{"formula": "LiYAlSi2", "sg": "Imm2", "case": "(100) surface, 6.0 Å film", "xc": "GGA-PBE", "electronic density of states near the Fermi level (within about 0.2 eV) [states/eV per atom]": 0.532}
{"formula": "InGaPAs", "sg": "P3m1", "case": "(11-20) surface, 4.1 Å film", "xc": "GGA-PBEsol", "surface energy σ [J/m2]": 0.45}
{"formula": "beryllium chloride (BeCl2)", "sg": "No. 164", "case": "nanosheet, 4L", "xc": "PBEsol+D3(BJ)", "energy of cleavage [J/m2]": 0.31}
{"formula": "Nb2SSe3", "case": "nanosheet", "xc": "GGA-PBEsol", "remark": "doubtful", "work function Φ [eV]": 5.65}
{"formula": "Mg3ZnGe2Si2N8", "sg": "No. 1", "xc": "PET-OMat-S (machine-learned potential)", "polycrystalline transverse sound velocity [km s⁻¹]": 4.867, "θD^el [K]": 715.4}
{"formula": "Sn3SiGeC3", "sg": "No. 156", "case": "nanosheet, thickness 1 layer", "xc": "PET-MAD-S 1.6 (machine-learned potential)", "remark": "doubtful: it includes the strain energy of another functional's geometry", "formation enthalpy [eV/atom]": 0.49}
{"formula": "InGaAlN3", "sg": "P21", "xc": "PET-OMat-S (machine-learned potential)", "mean atomic volume [Å³ per atom]": 12.6}
{"formula": "gamma-Si3N4", "sg": "No. 227", "case": "neutral vacancy on the silicon sublattice (4-fold site), simulation box of 28 atoms", "measured": "undoped Si3N4 (Fd-3m): band gap = 4.85 eV (powder, soft X-ray emission and absorption)", "xc": "GLLB-SC", "calculated width of the largest electronic gap close to EF [eV]": 2.778, "calculated electronic gap between occupied and empty levels [eV]": 1.469}